Simulation summary

We ran DFT-r2SCAN on AcAlO$_3$ (space group #221) and found that its formation energy from the elements is -3.60 eV/atom. When trisodium niobate (space group #13) is calculated with DFT-r2SCAN, the formation energy from the elements is -2.43 eV/atom. We ran DFT-r2SCAN on Gd3WO6Cl3 (space group P63/m) and found that its formation energy from the elements is -3.09 eV/atom. We ran DFT-r2SCAN on HgTe (space group P2/c) and found that its formation energy from the elements is -0.15 eV/atom. Experimentally, HgTe (F-43m) has a formation enthalpy of -33.9 kJ/mol, or -0.176 eV/atom (298 K). When Yb$_2$B$_3$ (space group #63) (non-spin-polarized) is calculated with DFT-r2SCAN, the formation energy from the elements is -0.39 eV/atom. We ran DFT-r2SCAN on NaCl-type strontium monotelluride and found that its formation energy from the elements is -2.04 eV/atom. We ran r²SCAN+U on Rb2CeBr5 (space group Pnma) and found that its formation energy from the elements is -2.18 eV/atom. We ran DFT-PBE on LiCrS2 (space group P-3m1) and found that its formation energy from the elements is -1.02 eV/atom. We ran DFT-r2SCAN on LiGeBO$_4$ (space group #24) and found that its formation energy from the elements is -2.14 eV/atom. We ran DFT-PBE on Na3SbS4 (space group Cmc21) and found that its formation energy from the elements is -0.77 eV/atom. When YNi4Si2 (space group P42/mnm) is calculated with DFT-r2SCAN, the formation energy from the elements is -0.65 eV/atom. We ran DFT-r2SCAN on NaCaScO$_3$ (space group #5) and found that its formation energy from the elements is -3.12 eV/atom. When Lu$_2$Ti$_2$O$_5$Se$_2$ (space group #156) is calculated with DFT-r2SCAN, the formation energy from the elements is -2.83 eV/atom. We ran DFT-r2SCAN on Ag$_2$TcF$_6$ (space group #136) and found that its formation energy from the elements is -1.92 eV/atom. When Ba$_4$SnSbI (space group #74) is calculated with r²SCAN+rVV10, the formation energy from the elements is -1.10 eV/atom. We ran DFT-r2SCAN on ScPtCu (space group Cmcm) and found that its formation energy from the elements is -0.86 eV/atom. We ran DFT-PBE on ZrW$_4$C$_5$ (space group #194) and found that its formation energy from the elements is -0.24 eV/atom. We ran DFT-PBE on MgZrN$_2$ (space group #227) and found that its formation energy from the elements is -1.35 eV/atom. When Zr$_6$RhSn$_2$ (space group #189) is calculated with DFT-r2SCAN, the formation energy from the elements is -0.58 eV/atom. We ran DFT-r2SCAN on Ta3W5C7 (space group P4/mmm) and found that its formation energy from the elements is -0.18 eV/atom. We ran r²SCAN+rVV10 on cubic double perovskite Ba$_2$LuBiO$_6$ and found that its formation energy from the elements is -2.75 eV/atom. When ScNi$_4$Hg (space group #216) is calculated with DFT-r2SCAN, the formation energy from the elements is -0.32 eV/atom. We ran DFT-r2SCAN on yttrium orthotantalate (space group #141) and found that its formation energy from the elements is -3.42 eV/atom. As measured, YTaO4 (M' monoclinic, P2/c) has a formation enthalpy of -3.571 eV/atom (powder, 298 K, oxide melt solution calorimetry with literature oxide enthalpies). When Ag4SeS (space group Amm2) is calculated with DFT-r2SCAN, the formation energy from the elements is -0.11 eV/atom.